Simulation summary

We ran PBEsol on LuGa2AlO6 (space group R3, #146) and found that its bulk modulus is 189 GPa.
We ran PBEsol on SiGe (space group R-3m, #166) and found that its bulk modulus is 81 GPa.
We ran MACE-MPA-0 (machine-learned potential) on In3NPAs (space group Cm) and found that its bulk modulus is 70 GPa.
When MnFePd2 (space group Pmmm) is calculated with MACE-MPA-0 (machine-learned potential) (remark: not the ground state), the bulk modulus is 153 GPa.
When HfTeO4 (space group Cmmm) is calculated with PBE, the bulk modulus is 172 GPa.
We ran PET-OMAD-S (machine-learned potential) on MgHgZnTe3 (space group Imm2, #44) and found that its bulk modulus is 41 GPa.
When rocksalt zinc telluride is calculated with PBE, the bulk modulus is 55 GPa. In the lab, ZnTe (zinc blende (ZnTe-I), F-43m) shows a bulk modulus of 50.6 GPa (powder, high-pressure XRD).
We ran MACE-MPA-0 (machine-learned potential) on TaNbSb2 (space group Imm2, #44) and found that its bulk modulus is 148 GPa.
We ran MACE-MPA-0 (machine-learned potential) on In3P2Sb (space group I-4m2, #119) (on the lattice of In3As2Sb) and found that its bulk modulus is 39 GPa.
When NaLiHgTe2 (space group P-4m2, #115) is calculated with PBEsol, the bulk modulus is 30 GPa.
When Fe (iron) (space group Fm-3m, #225) is calculated with PBE (remark: doubtful), the bulk modulus is 287 GPa. As measured, Fe (α, bcc, Im-3m) has a bulk modulus of 173 GPa (single crystal, 298 K, derived from measured single-crystal elastic constants).
When PtPdAuCd (space group P2/m) is calculated with PET-OMat-S (machine-learned potential), the bulk modulus is 144 GPa.
When SnHfO4 (space group P-42_1m, #113) is calculated with PET-MAD-S 1.6+D3(BJ) (machine-learned potential), the bulk modulus is 219 GPa.
We ran PBE+SOC on B1 magnesia and found that its bulk modulus is 152 GPa. Experiment gives it a bulk modulus of 162.2 GPa (298 K, isothermal).
When 2H-gallium(III) phosphide is calculated with GFN1-xTB (tight binding), the bulk modulus is 69 GPa. When GaP (zincblende, F-43m) is measured, the bulk modulus is 88.7 GPa.
We ran SevenNet-0 (machine-learned potential) on HfVO4 (space group Pmc2_1, #26) and found that its bulk modulus is 61 GPa.
When SrCaRu2O6 (space group Fm-3m, #225) is calculated with PET-OMat-S (machine-learned potential), the bulk modulus is 154 GPa.
We ran PET-OMat-S (machine-learned potential) on Ta2W3NbC6 (space group Cm, #8) and found that its bulk modulus is 323 GPa.
When TaRuC2 (space group P4/mmm, #123) is calculated with PET-OMat-S (machine-learned potential), the bulk modulus is 301 GPa.
We ran MEAM (force field) on NiPd (space group P4/mmm, #123) (P4/mmm order with 22% unlike pairs) and found that its bulk modulus is 188 GPa.
We ran SevenNet-l3i5 (machine-learned potential) on ScAl3O6 (space group Cm, #8) and found that its bulk modulus is 166 GPa.
We ran PBEsol on In2AlP2As (space group P3m1) and found that its bulk modulus is 68 GPa.
We ran PET-MAD-S 1.6 (machine-learned potential) on LiAsSe2 (space group C2/m) (started as C2/m) and found that its bulk modulus is 22 GPa.
We ran optB88-vdW on TiSSe (space group P3m1, #156) and found that its bulk modulus is 40 GPa.